First-principles data

Calculations on GaAlBP$_{3}$ in P3m1 with HSE06@PBE yield a theoretical energy gap of 1.43 eV.

Calculations on Ni$_{4}$InGe in P$\bar{6}$m2 with revTPSS yield an average DOS within approximately ±0.2 eV of the Fermi level of 0.623 states/eV per atom.

Calculations on GaAl$_{4}$P$_{5}$ in Imm2 (at 0.5 GPa) with GFN1-xTB (tight binding) yield a volume of 21.5 Å³/atom.

Calculations on cubic SrHfO3 in Pm-3m with GGA-PBE yield a structural energy difference relative to the I4/mcm form of 30.72 meV per atom.

With GLLB-SC, we obtain for tetragonal GeO$_{2}$ (-0.8% uniaxial strain along [100]) a theoretical energy gap of 2.98 eV. Measurements on unstrained GeO2 (rutile, P42/mnm) find a band gap of 4.68 eV (10 K, optical absorption).

With GGA-PBEsol, we obtain for YBiIn$_{2}$O$_{6}$ in P$\bar{3}$m1 (remark: without LO-TO splitting) a top zone-centre optical mode of 610 cm^-1.

With GGA-PBEsol, we obtain for Fe3Co3Ni2 in Pmmm (at 4 GPa) a volume of 10.5 Å³/atom.

With PBE+U, we obtain for Co$_{6}$MnO$_{8}$ in R$\bar{3}$m a maximum spin magnetic moment on a single atom of 3.140 μ_B.